DFT results

[PBEsol] TaSi2, (001) film, about 8 Å thick, with Ge for the outermost Si: WF = 4.17 eV
[PBEsol] Rh(1 1 1) surface, slab thickness = 8.7 Å: WF = 5.31 eV; vs expt.: work function = 5.46 eV (single crystal, (111) face, recommended value from a review of measurements)
[r2SCAN+SOC] WC-type TaC (P-6m2), (11-20) surface, 9.1 Å film: WF = 4.17 eV; vs expt.: TaC (Fm-3m): work function = 3.93 eV (298 K)
[PBE] Ni2GeSi (P21), (001) surface, 9.2 Å film: WF = 4.43 eV
[PBEsol] CaAu2Cd (Fm-3m), (110) surface, 9.7 Å film: WF = 3.42 eV
[r2SCAN+rVV10] monoclinic SnNbS2Se2 (Cm, no. 8), two-dimensional (2D) nanosheet, layer count 2: WF = 5.64 eV
[optB86b-vdW] lautite (CuAsS), (0 1 0) surface plane, slab thickness = 7.5 Å: WF = 5.16 eV
[r2SCAN] trigonal NbGeCSi(11-20) surface (P3m1, no. 156), slab thickness = 7.3 Å: WF = 3.88 eV
[LDA] rhombohedral PtNi(10-10) surface (R-3m, no. 166), slab thickness = 5.4 Å: WF = 5.54 eV
[vdW-DF2] CoNiSi2 (P21), (001) surface, 13.3 Å film: WF = 4.78 eV
[PW91] B2 CoHf(1 1 0) surface (Pm-3m, no. 221), slab thickness = 11.2 Å (remark: doubtful): WF = 3.66 eV
[PBEsol] PtNi3Al4 (Cmmm), (100) surface, 11.6 Å film: WF = 4.35 eV
[PBE] rhombohedral NiPdSi4(11-20) surface (R-3m, no. 166), slab thickness = 3.9 Å: WF = 4.36 eV
[LDA] alpha-Co(0001) surface (P6_3/mmc, no. 194), slab thickness = 4.0 Å: WF = 3.83 eV; vs expt.: work function = 5.1 eV (hcp, (0001) face, 300 K, photoemission)
[LDA] hexagonal TaSSe (P6_3mc, no. 186), two-dimensional (2D) nanosheet, layer count 3 (remark: doubtful): WF = 5.96 eV
[optB88-vdW] hexagonal Nb3Te4(0001) surface (P6_3/m, no. 176), slab thickness = 3.6 Å: WF = 4.48 eV
[PBE] MoIr3 (Pm-3m), (111) surface, 11.1 Å film: WF = 5.29 eV
[PBE+D3(BJ)] monoclinic VTiTe4 (P2/m, no. 10), two-dimensional (2D) nanosheet, layer count 2: WF = 4.78 eV
[PBEsol] trigonal Sn2CuAu(10-10) surface (P-3m1, no. 164), slab thickness = 3.7 Å: WF = 4.35 eV
[PBE] MgCuAl2 (Cmcm), (001) surface, 10.6 Å film: WF = 4.34 eV
[PBEsol] CsCl-type RhSc(1 1 0) surface, slab thickness = 13.5 Å: WF = 4.06 eV
[PBEsol] RuRhAl2 (P4/mmm), (110) surface, 6.3 Å film: WF = 4.82 eV
[PBE+D3(BJ)] monoclinic ordered Hf0.5Zr0.5SeTe (Pm, no. 6), two-dimensional (2D) nanosheet, layer count 3 (remark: doubtful): WF = 4.82 eV
[WC] ordered FeS0.5Te0.375Se0.125, two-dimensional (2D) nanosheet (remark: doubtful): WF = 4.88 eV
[PBE] hexagonal OsMo(11-20) surface (P-6m2, no. 187), slab thickness = 5.5 Å: WF = 4.03 eV
[optB86b-vdW] orthorhombic ordered W0.5Mo0.5Te2 (Pmn2_1, no. 31), two-dimensional (2D) nanosheet, layer count 3: WF = 4.59 eV
[PBEsol] monoclinic Cu5Au2(1 0 0) surface (C2/m, no. 12), slab thickness = 8.7 Å: WF = 4.84 eV
[PBE] Ti2CoAl3 (P4mm), (110) surface, 4.1 Å film: WF = 3.70 eV
[PBE] NaCl-type LaTe(0 0 1) surface, slab thickness = 16.2 Å: WF = 2.90 eV
[PBEsol] rhombohedral As(11-20) surface, slab thickness = 13.3 Å: WF = 4.83 eV; vs expt.: As (R-3m): work function = 3.75 eV (flagged relatively uncertain, photoemission)
[LDA] trigonal NbTaCN(11-20) surface (P3m1, no. 156), slab thickness = 6.0 Å: WF = 3.89 eV
[PBE] rhombohedral PtRh(10-10) surface (R-3m, no. 166), slab thickness = 5.5 Å: WF = 5.14 eV